1. MnNiP2 [Pmc21]: DFT (r2SCAN) incompressibility 92 GPa
2. B2 NiGa [Pm-3m]: DFT (LDA) net spin moment 0.00 μ_B/atom
3. Ag [Pm-3m], without spin polarization: DFT (r2SCAN) ΔE_f 0.03 eV atom⁻¹
4. Cu3VTe4 [P-43m]: r2SCANh net spin moment 0.00 μ_B/atom
5. MnPd2 [Cmmm]: DFT (r2SCAN) incompressibility 153 GPa
6. AlOI [Pca2_1]: r2SCAN+rVV10 ΔE_f -2.13 eV atom⁻¹
7. CuSi35C36 [P3m1]: DFT (r2SCAN) largest atomic magnetic moment 0.55 Bohr magnetons, net magnetization 0.00 T, energy change from FM to the most stable non-FM ordering -106 meV per magnetic atom
8. YWC2 (101) [Pnma]: DFT-PBEsol E_vac − E_F 2.59 eV
9. eta′-Cu6Sn5: DFT (LDA) theoretical energy band gap 0.00 eV; vs lab value: band gap = 0 eV (metallic, no gap)
10. ScTiAs [P4/nmm]: DFT (r2SCAN) elongation of the Wulff shape 1, flatness of the Wulff polyhedron 1.179, Wulff area fraction of the main facet family 38 %, average surface energy γ_avg of the Wulff particle 1.44 J/m2, energy of formation for a particle 5 nanometres in size -0.914 eV atom⁻¹, sphericity of the Wulff shape 0.93
11. Fe9Co7 [Pm-3m]: DFT (r2SCAN) G 121 GPa, elastic modulus (E) 304 GPa
12. Ba3SrMg2Si4O14 [Cm]: r2SCAN+rVV10 vertical energy gap from the conduction band edge to the next band up 1.09 eV, minimum splitting between the top two valence bands near the VBM 0.00 eV, minimum eigenvalue of the hole effective-mass tensor 3.32 m_0, m_h* along the heaviest direction 26.63 m_0, depth of the highest opposite-spin valence state below the valence band maximum 0.00 eV, vertical energy spacing from the valence band edge to the next band below 0.06 eV
13. Mg2Pd21P6 [Fm-3m]: DFT (r2SCAN) volume per atom 14.9 Å³/atom
14. TiNb2C2 [C2/c]: DFT (r2SCAN) calculated density 6.64 g/cm3, energy above the convex hull of competing phases 52 meV/atom, atomisation energy per atom 7.24 eV atom⁻¹, total density of states (TDOS) at E_F 0.66 per eV per atom
15. YCu8Ga7O16 [C2/m]: r2SCANh theoretical energy band gap 2.20 eV
16. Co14Pt [P4_2/mnm]: DFT (r2SCAN) ΔE_f 0.07 eV atom⁻¹